Compound; Space group; Case; expt.; Method; Remark; Result
FeB-type YPt; -; -; -; DFT-PBE; -; mean density of states in a window of roughly ±0.2 eV centred on EF 0.575 states/eV per atom
LiCaIn2; F-43m; -; -; PET-MAD-S 1.6 (machine-learned potential); -; lowest optical-branch frequency at the BZ center (negative for an imaginary mode) 101.1 cm-1
Al1 Cu3; Pmmn; under biaxial strain of -2% in the (001) plane; -; EAM (force field); doubtful: it relaxed to a cell whose proportions differ from the given one's by over 8%; "strain-induced change in total energy 8.707 meV/atom; mean in-plane stress (negative in compression) -5.961 GPa"
Co3 Ir1 Si4; R3; -; -; DFT-PBEsol; -; "unit cell dimension a 6.342 Å; lattice constant c 7.795 Å; crystal density 8.833 g cm⁻³; mean nearest-neighbour distance 2.326 Å"
In2 N4 Sc1 Y1; R-3m; -4.5% uniaxial deformation along [11-20]; -; MACE-MPA-0 (machine-learned potential); -; "strain-induced change in total energy 21.21 meV/atom; uniaxial normal stress (compression negative) -12.14 GPa"
ordered RuGe0.25Si0.75; R3; under biaxial strain of +1.5% in the (0001) plane; -; DFT-r2SCAN; -; ε⊥ (normal to the (0001) plane) -0.856 %
Bi1 S4 Sb1 Sn1; I-4m2; -; -; PET-OMAD-S (machine-learned potential); -; lowest optical-branch frequency at the BZ center (negative for an imaginary mode) -98.63 cm-1
As1 Ge2 Sb1 Te5; P3m1; under biaxial strain of +0.5% in the (0001) plane; -; PBE0@PBE; doubtful: the step to a band edge, which was taken from another method's bands, may not hold here; computed electronic band gap 0.88 eV
MnFeNi6; P4/mmm; -; -; DFT-PBEsol; -; magnetization M 1.20 Bohr magnetons per atom
tetragonal potassium niobium oxide; -; -0.75% uniaxial deformation along [110]; unstrained KNbO3 (P4mm): volume 12.98 Å³/atom (diffraction); r2SCAN+D3(BJ)-ATM; -; volume 12.8 Å³/atom
lanthanum monotelluride (LaTe); Fm-3m; keeping the InTe lattice; unstrained LaTe (NaCl type, Fm-3m): band gap 0 eV (a metal, no gap); DFT-PBE; -; computed electronic band gap 0.00 eV
ordered PbZr0.5Ti0.5O3; I4mm; -; -; DFT-PBE; -; formation enthalpy -2.41 eV per atom
C5 Cr1 Ti4; R-3m; -; -; DFT-PBE; -; computed electronic band gap 0.00 eV
ordered Ba0.25Sr0.75SiN2; Cm; under biaxial strain of +3% in the (001) plane, other dimensions fixed; -; DFT-PBEsol; -; electron effective mass 0.38 m₀
Ca1 Fe2 O12 Si4; C2; -; -; PBE+U; -; formation enthalpy -2.88 eV per atom
Fe4GeSi3; R3; +1% biaxial strain in the (0001) plane; -; DFT-PBEsol; -; "unit cell dimension a 6.362 Å; lattice constant c 7.734 Å; crystal density 6.988 g cm⁻³; mean nearest-neighbour distance 2.298 Å; shortest Fe nearest-neighbour distance 2.294 Å; maximum first-shell Fe–neighbour separation r_max 2.780 Å"
ordered Sc0.5Ga0.5N; P4/mmm; -; -; DFT-r2SCAN; -; "unit cell dimension a 3.102 Å; lattice constant c 4.406 Å; crystal density 5.590 g cm⁻³; mean nearest-neighbour distance 2.193 Å; shortest Ga nearest-neighbour distance 2.193 Å; maximum first-shell Ga–neighbour separation r_max 2.203 Å"
MgZnO2; R3m; -0.8% biaxial strain in the (0001) plane; Mg0.5Zn0.5O (alloy): band gap 4.5 eV (film); DFT (LDA); -; computed electronic band gap 1.66 eV
Al2 C1 S1; R3m; -; -; WC; -; hole effective mass (harmonic mean over directions) 0.476 m₀
AuCrO2; C2/m; -; -; rev-vdW-DF2; -; magnetization M 0.00 Bohr magnetons per atom
B2 H8 Mg1; P-3m1; -; -; DFT-HSE06; -; computed lowest direct bandgap 6.151 eV
B1 Fe1 Ni1; Ima2; -; -; DFT-PBEsol; -; volume 8.6 Å³/atom
CaTa2O6; P42/mnm; +2.4% biaxial strain in the (100) plane, other dimensions held; unstrained CaTa2O6 (phase not stated): band gap 4.0 eV; DFT-PBE; -; computed electronic band gap 2.43 eV
LuReNiAl; F-43m; +3.6% biaxial strain in the (001) plane, other dimensions held; -; DFT-PBEsol; -; "mean density of states in a window of roughly ±0.2 eV centred on EF 0.863 states/eV per atom; strain-induced change in total energy 37.06 meV/atom; mean in-plane stress (negative in compression) 9.932 GPa"
β-LiAl; Fd-3m; +3% uniaxial strain along [001]; -; PBE+D3(BJ); -; lowest optical-branch frequency at the BZ center (negative for an imaginary mode) 274.8 cm-1
CuPt-ordered In0.5Ga0.5Sb; -; under biaxial strain of -0.8% in the (0001) plane; -; PBE+D3(BJ); -; lowest optical-branch frequency at the BZ center (negative for an imaginary mode) 51.56 cm-1
B3 In1 P4; P-4m2; -; -; GFN1-xTB (tight binding); -; lowest optical-branch frequency at the BZ center (negative for an imaginary mode) -82.67 cm-1
Si2 Sn2 Sr1; P-3m1; +1.5% uniaxial deformation along [0001]; -; DFT-PBE; -; volume 27.6 Å³/atom
Hf1 O4 Sn1; P4/mmm; -; -; DFT-r2SCAN; -; volume 10.8 Å³/atom
LaCuOS; P4/nmm; -; band gap 3.1 eV (ZrCuSiAs type); DFT-HSE06; -; computed electronic band gap 2.99 eV
ordered Cd0.5Zn0.5Se; R3m; -; Cd0.5Zn0.5Se (alloy, F-43m): band gap 2.1 eV (experimental value quoted from Adachi's 2009 compilation); DFT-r2SCAN; -; computed lowest direct bandgap 1.245 eV
PbTiO2Se; P4/mmm; -; -; DFT-r2SCAN; -; volume 16.5 Å³/atom